Calculated properties

Calculations on tetragonal ferrous telluride (P4/nmm) with HSEsol yield a formation energy of -0.25 eV atom⁻¹.
With HSE06+D3, we obtain for Pb3BiV3O12 (Cc) a formation energy of -1.91 eV atom⁻¹.
Calculations on defect chalcopyrite HgIn2Te4 with HSE yield a formation energy of -0.42 eV atom⁻¹.
Calculations on Sc5Ge3 (P63/mcm) with AM05 yield a formation energy of -0.89 eV atom⁻¹.
With r2SCANh, we obtain for tetragonal CsAuBr3 perovskite (I4/mmm) a formation energy of -1.06 eV atom⁻¹.
Calculations on O'3-sodium nickel dioxide with vdW-DF2 yield a formation energy of -1.44 eV atom⁻¹.
With rVV10, we obtain for wittichenite (BiCu3S3) a formation energy of -0.24 eV atom⁻¹. As measured, BiCu3S3 (P212121) has a formation enthalpy of -209.9 kJ/mol (powder, 298 K, EMF with solid electrolyte).
Calculations on Ruddlesden-Popper Ba3Zr2S7 (P42/mnm) with r2SCAN+D4 yield a formation energy of -2.21 eV atom⁻¹.
With r2SCANh, we obtain for M-type hexaferrite PbFe12O19 a formation energy of -1.78 eV atom⁻¹.
With r²SCAN, we obtain for aluminium trichloride (C2/m) a formation energy of -1.78 eV atom⁻¹. When AlCl3 (C2/m) is measured, the formation enthalpy is -704.3 kJ/mol (298.15 K, evaluated thermochemical table).
With GGA-PBEsol, we obtain for vanadium hemicarbide (Pbcn) a formation energy of -0.54 eV atom⁻¹. Experiment gives V2C (phase not stated) a formation enthalpy of -35.4 kcal/mol (298 K).
Calculations on A15-type V3Ge with r2SCAN+rVV10 yield a formation energy of -0.40 eV atom⁻¹. When it is measured, the formation enthalpy is -141.2 kJ/mol (cubic, 298 K).
Calculations on chalcopyrite copper indium selenide with AM05 yield a formation energy of -0.41 eV atom⁻¹. Experimentally, it has a formation enthalpy of -200 kJ/mol.
With HSE06, corrected for spin-orbit coupling, we obtain for C14 HfAl2 a formation energy of -0.50 eV atom⁻¹.
With vdW-DF2, we obtain for PrPt2 (Fd-3m) a formation energy of -1.06 eV atom⁻¹.
With GGA-PBEsol, we obtain for Yb2CdS4 (Fd-3m) a formation energy of -1.39 eV atom⁻¹.
With r2SCAN+D4, we obtain for cubic titanium(IV) bromide a formation energy of -1.37 eV atom⁻¹. Experiment gives it a formation enthalpy of -620 kJ/mol.
Calculations on Rb4Ge(P2Se6)2 (Pca21) with vdW-DF3-opt2 yield a formation energy of -0.53 eV atom⁻¹.
Calculations on cubic ruthenium diselenide with PBE0 yield a formation energy of -0.68 eV atom⁻¹. In experiments on RuSe2 (Pa-3), the formation enthalpy is -161.5 kJ/mol, or -0.5579 eV/atom (pyrite type, 298 K).
With PBE+U, we obtain for wolframite-type manganese(II) molybdate (P2/c) a formation energy of -2.06 eV atom⁻¹. Experimentally, MnMoO4 (C2/m) has a formation enthalpy of -284.8 kcal/mol, or -2.058 eV/atom (298 K, solution calorimetry).
With PBE0, we obtain for magnesite (MgCO3) (R-3c) a formation energy of -2.12 eV atom⁻¹. Experimentally, it has a formation enthalpy of -1095.8 kJ/mol, or -2.2714 eV/atom (298 K).
With PBE0, we obtain for α-strontium metasilicate (C2/c) a formation energy of -3.15 eV atom⁻¹. Experiment gives it a formation enthalpy of -1633.9 kJ/mol (298 K).
With GGA-PBE, we obtain for K3B6O10Cl (R3m) a formation energy of -2.37 eV atom⁻¹.
Calculations on B27-titanium monoboride with MACE-MPA-0 (a learned potential that was trained on PBE), at its own relaxed structure and not DFT's yield a formation energy of -0.85 eV atom⁻¹. Experimentally, it has a formation enthalpy of -38.3 kcal/mol (298 K, high-temperature equilibrium).